Simulation summary

crystal, symmetry, system, theory, remark, computed energy band gap [eV], measured
Cs2InBr2Cl3, Fmm2, -, DFT-PBEsol, -, 3.01, -
ZrIrSi, "Pnma, #62", "(100) surface, t_film = 9.8 Å", hybrid DFT (HSE06), -, 0.00, "bulk ZrIrSi (C37 (Co2Si type), Pnma): band gap = 0 eV (a metal, no gap)"
YNiAu, "P2_1/c, #14", -, HSE12s, -, 0.00, -
Sr2NiPdSe4, "C2/m, #12", -, evGW0@r2SCAN, -, 0.70, -
TaNi3, "R-3m, #166", "(0001) surface, t_film = 19.2 Å", HISS, -, 0.00, -
GdAu2Si2, "I4/mmm, #139", -, hybrid DFT (HSE06), -, 0.00, -
TlCdCrCl6, "P312, #149", "(11-20) surface, t_film = 9.7 Å", HSE12, -, 3.50, -
Na5InO4, "Pmmn, #59", "(010) surface, t_film = 7.6 Å", hybrid DFT (HSE06), -, 2.58, -
brookite TiO2, -, -, BEEF-vdW, -, 2.36, "band gap = 3.2 eV (brookite, direct)"
SrMg5Se6, C2/m, -, evGW0@r2SCAN, -, 3.66, -
Cs2PbCl2At2, "I4/mmm, #139", "(100) surface, t_film = 11.3 Å", HSEsol, -, 3.23, -
Y2RhSn, P21/m, "(100) surface, 5.8 Å film", r2SCAN+D3(BJ), -, 0.00, -
PbTa2V2O11, "R-3m, #166", -, rSCAN, -, 3.10, "PbTa2V2O11 (Cm): band gap = 2.24 eV (powder, UV-vis diffuse reflectance)"
ScHfZn2, "Fm-3m, #225", -, r2SCAN-L, -, 0.00, -
ordered Mg0.5Cd0.5S, "R3m, #160", "(11-20) surface, t_film = 4.1 Å", hybrid DFT (HSE06), -, 3.71, -
CuHg2InSe4, Cm, "(010) surface, 6.3 Å film", hybrid DFT (HSE06), -, 1.56, -
Ag2SiTe3, "Cm, #8", -, r2SCAN+D3(BJ), -, 0.00, -
Fe8Co2Si, "C2/m, #12", "(100) surface, t_film = 6.9 Å", HISS, -, 0.00, -
CdZn2O3, "I-4m2, #119", "(100) surface, t_film = 9.9 Å", hybrid DFT (HSE06), -, 1.99, -
NpIr2Si2, "P4/nmm, #129", -, hybrid DFT (HSE06), not the ground state, 0.00, -
BaAgCuSb2, "P4/nmm, #129", "(100) surface, t_film = 7.1 Å", hybrid DFT (HSE06), -, 0.00, -
Y6P2Sb3As, "Cm, #8", -, hybrid DFT (HSE06), -, 0.00, -
Ca2SnS2O2, Pbam, -, DFT-PBEsol, -, 0.85, -
CsMg2Hg2As3, "Pmmm, #47", -, hybrid DFT (HSE06), -, 0.61, -